DFT results

PBEsol predicts that NbP in P$\bar{6}$m2 has a V/N of 15.6 Å³ per atom.

r²SCAN predicts that diamond-cubic Ge in Fd-3m has a V/N of 22.9 Å³ per atom. Experimentally, it has a volume of 22.63 Å³/atom (298 K, diffraction).

PET-MAD-S 1.6 (machine-learned potential) gives calcite-type InBO$_3$ in R$\bar{3}$c (-0.5% biaxial strain in the (0001) plane) a V/N of 10.4 Å³ per atom. Experimentally, unstrained InBO3 (R-3c) has a volume of 10.36 Å³/atom (296 K, diffraction).

PET-OMat-S (machine-learned potential) gives Ti3MoN2 in Imm2 (-1.5% uniaxial strain along [001]) a V/N of 12.4 Å³ per atom.

CHGNet 0.3.0 (machine-learned potential) gives ordered CsAg$_2$Cl$_2$I$_{0.5}$Br$_{0.5}$ in Pm (-0.8% uniaxial strain along [001]) a V/N of 33.6 Å³ per atom.

Stillinger-Weber (force field) predicts that ordered ZnS$_{0.5}$Se$_{0.5}$ in P$\bar{4}$m2 has a V/N of 21.5 Å³ per atom.

PBEsol gives Pb$_2$GaTaN$_4$ in P4mm a V/N of 14.6 Å³ per atom.

PBE predicts that Ba$_4$AlFeNb$_2$O$_{12}$ in Amm2 has a V/N of 13.6 Å³ per atom.

CHGNet 0.3.0 (machine-learned potential) gives PdAu$_2$Ag$_2$Sb in P$\bar{4}$m2 a V/N of 21.8 Å³ per atom.

PBE predicts that MgTe in P6$_3$mc (at 3 GPa) has a V/N of 32.0 Å³ per atom.

revTPSS predicts that GaAlNSb in P$\bar{6}$m2 has a V/N of 20.2 Å³ per atom.

CHGNet 0.3.0 (machine-learned potential) gives Ti$_3$Si in P4$_2$/n a V/N of 16.3 Å³ per atom.